Calculated properties

LDA run on ZnCN2 in P63/mmc finished: mean electron effective mass = 0.45 electron masses
r2SCAN run on Ag₃AsS₄ in Pmn2₁, orthorhombic finished: volume = 22.5 Å³ per atom [measured: volume 22.33 Å³/atom (diffraction)]
r2SCAN run on TaIrSi in Pnma, orthorhombic finished: volume = 14.7 Å³ per atom [measured: volume 14.64 Å³/atom (diffraction)]
HSE06 run on ordered Ba₀.₇₅Ca₀.₂₅O in Cmmm, orthorhombic finished: formation energy = -2.58 eV per atom
r2SCAN run on CoRuP₂ in P2₁/m, monoclinic, -0.5% axial strain in the [010] direction finished: longest distance from Co to its first shell of neighbours = 2.903 Å, mean transverse strain = 0.132 %
PBEsol run on TiMoCN in R3m, at 9 GPa finished: density of states within about 0.2 eV of the Fermi level = 0.376 states/eV per atom, mean Fermi velocity = 5.539 10⁵ m/s
r2SCAN+rVV10 run on ZrNbSe2Te2 in P-3m1, on the lattice of ZrTiSe2Te2 finished: calculated band gap = 0.00 eV
MACE-MPA-0 (machine-learned potential) run on ScMnAu₂ in P4/mmm, tetragonal (remark: not the ground state) finished: bulk modulus = 94 GPa
r2SCAN run on LaCuAg₃Si₂ in Amm2, orthorhombic, biaxial ε_∥ = +3%, (001) plane finished: lattice constant a = 4.327 Å, lattice constant b = 4.445 Å, lattice constant c = 13.59 Å, density = 7.399 g/cm³, mean distance to the nearest neighbour = 2.600 Å, shortest distance from Ag to its first shell of neighbours = 2.539 Å
rVV10 run on C₁₄H₁₈Br₂N₂Pd in P-1, triclinic finished: volume = 10.1 Å³ per atom [measured: volume 10.39 Å³/atom (100 K, diffraction)]
r2SCAN run on Ag₄Sb in C2/m, monoclinic finished: volume = 19.0 Å³ per atom
LDA run on Mn₃IrRhSe₈ in Cm, monoclinic, external pressure of 2 GPa (remark: not the ground state) finished: net magnetic moment = 0.63 μB per atom